Computed values

1. Ni₂AgCuIn₈ (No. 89), (110) surface plane, d_slab = 13.9 Å: DFT (PBEsol) γ_surf 0.75 J/m²
2. ordered SnS₀.₅Se₀.₅ (No. 26), 2D sheet, thickness 1 layer: DFT (LDA) calculated minimum direct band gap 1.402 eV
3. ferroelectric LiNbO₃, Te_Li, 1-in-8 replacement: TM (remark: doubtful: the moment doesn't fit the electron count, so bands are partly filled on this k-mesh) net spin magnetisation per cell 1.742 Bohr magnetons, largest local magnetic moment (spin contribution) 0.387 Bohr magnetons
4. Ba3Y4O9 (R3), Pb substituting for Y (site 2 of 4), 1 in 8: DFT (r2SCAN) largest local magnetic moment (spin contribution) 0.141 Bohr magnetons
5. InSbSe₃, 2D sheet: hybrid DFT (HSE06) calculated largest spacing between adjacent energy levels near the Fermi level 1.183 eV, calculated energy of the lowest unoccupied state relative to the highest occupied state 1.183 eV
6. Ca₂RhN₂ (No. 139): DFT (PBEsol) lowest zone-center optical phonon frequency (negative if imaginary) 173.7 cm-1
7. RuAl6 (Cmcm), In substituting for Al (site 3 of 3), 1 in 24: DFT (PBEsol) ΔE_sub 0.72 eV
8. WMoCr (P4/nmm), (100) surface, 6.1 Å film: HSE12s+SOC near-Fermi-level density of states (DOS, window half-width ≈ 0.2 eV) 0.553 states/eV per atom
9. BaAg₄As₂ (No. 136), Se_As, 1-in-8 replacement: DFT (r2SCAN) lattice parameter a 8.325 angstrom, c-axis length 4.383 angstrom, mean dopant–neighbour distance over the 6 closest atoms 2.889 angstrom, atomic volume change ΔΩ/Ω0 0.736 %
10. TiVN (No. 14), (001) surface plane, d_slab = 8.6 Å: DFT (PBEsol) electron work function 3.29 eV
11. Sc₆RuGa₂ (No. 189), (101̄0) surface plane, d_slab = 6.6 Å: hybrid DFT (HSE06) near-Fermi-level density of states (DOS, window half-width ≈ 0.2 eV) 0.834 states/eV per atom
12. Zr₄ZnInC₂ (No. 187), (112̄0) surface plane, d_slab = 8.3 Å: BEEF-vdW electron work function 3.29 eV
13. TaWMo₂N₄ (No. 164), Bi_Mo, 1-in-8 replacement: SevenNet-0 (machine-learned potential) ΔE_sub 4.17 eV
14. Ta3Ge2 (P4/mbm), (100) surface, 3.4 Å film: optPBE-vdW electron work function 4.60 eV
15. Cr₈Co (No. 139): DFT (r2SCAN) (remark: doubtful) volume 11.4 Å3/atom
16. V2HfMoO8 (Cmm2): DFT (r2SCAN) (remark: doubtful: the run may have ended in a false, metastable or unconverged electronic or spin state) near-Fermi-level density of states (DOS, window half-width ≈ 0.4 eV) 0.370 states/eV per atom, spin polarization ratio near the Fermi energy 51.10 %, largest local magnetic moment (spin contribution) 1.405 Bohr magnetons
17. La₅RuSn₂ (No. 55): PET-OMat-S (machine-learned potential) Hill shear modulus 20.75 GPa, aggregate Young's modulus Y (VRH) 53.95 GPa, Hill-averaged Poisson ratio 0.300, longitudinal sound velocity vl (polycrystalline) 3.301 km/s, polycrystalline transverse sound velocity 1.764 km/s, elastic Debye temperature θD 184.5 K
18. SrAg₂SeTe (No. 156), (112̄0) surface plane, d_slab = 4.5 Å: hybrid DFT (HSE06) avg. NN distance rNN 2.736 angstrom, film thickness measured between the outermost atomic centers 3.056 angstrom, shortest nearest-neighbor distance 2.610 angstrom
19. GdCu₂O₄ (No. 88), neutral V_Gd, 28-atom simulation cell: DFT (r2SCAN) near-Fermi-level density of states (DOS, window half-width ≈ 0.4 eV) 0.272 states/eV per atom, spin polarization ratio near the Fermi energy 29.86 %, net spin magnetisation per cell 21.95 Bohr magnetons, largest local magnetic moment (spin contribution) 6.945 Bohr magnetons
20. Ge11Si (R3), neutral Ge vacancy (site 6 of 7), 48-atom cell, Si-rich: DFT (r2SCAN) defect formation enthalpy ΔHf 2.86 eV
21. Ti₆Ir₅ (No. 65): DFT (PBEsol) elastic Debye temperature θD 309.3 K
22. RuIr₅ (No. 65), neutral V_Ir (site 1 of 3), 36-atom supercell, Ru-rich conditions: SevenNet-0 (machine-learned potential) defect formation enthalpy ΔHf 1.60 eV
23. MoMnAs (F-43m), (110) surface, 7.9 Å film: r2SCAN+rVV10 (remark: doubtful: it includes the strain energy of another functional's geometry) γ_surf 2.59 J/m²
24. BaPd6Sb4 (P-6m2), Ge substituting for Sb (9-fold site), 1 in 12: r2SCAN+SOC near-Fermi-level density of states (DOS, window half-width ≈ 0.4 eV) 0.471 states/eV per atom
25. Ga₂Te₅ (No. 87), Si_Te (4-fold site), 1-in-20 replacement: hybrid DFT (HSE06) calculated largest spacing between adjacent energy levels near the Fermi level 1.422 eV, calculated energy of the lowest unoccupied state relative to the highest occupied state 1.422 eV; vs measured: Ga2Te5 (I4/m): smallest direct gap 1.36 eV (film, optical absorption corrected for scattering)
26. V₃Se₃S (No. 8): DFT (PBEsol) (remark: doubtful: it relaxed to a cell whose proportions differ from the given one's by over 8%) total magnetic moment per atom 0.27 μB/atom
27. KBiSSe (No. 160), neutral V_Se, 28-atom simulation cell: HSE12 calculated largest spacing between adjacent energy levels near the Fermi level 1.805 eV, calculated energy of the lowest unoccupied state relative to the highest occupied state 1.805 eV
28. Pb6STe5 (P-3m1), (10-10) surface, 7.8 Å film: DFT (LDA) (remark: doubtful: it includes the strain energy of another functional's geometry) γ_surf 0.56 J/m²
29. Ta3In (P4/mmm): hybrid DFT (HSE06) (remark: doubtful: it includes the strain energy of another functional's geometry) ΔHf -0.03 eV atom⁻¹
30. Ti₄N₅ (No. 87): hybrid DFT (HSE06) (remark: doubtful: it includes the strain energy of another functional's geometry) ΔHf -1.62 eV atom⁻¹
31. Bi2Sb4SeTe8 (P3m1), neutral Bi vacancy (site 1 of 2), 45-atom cell, from the pure elements: HSE06+D3(BJ) (remark: doubtful: it includes the strain energy of another functional's geometry) defect formation enthalpy ΔHf 3.17 eV
32. Ti₃AlC (No. 221), Ga_Al, 1-in-8 replacement: DFT (r2SCAN) near-Fermi-level density of states (DOS, window half-width ≈ 0.4 eV) 0.636 states/eV per atom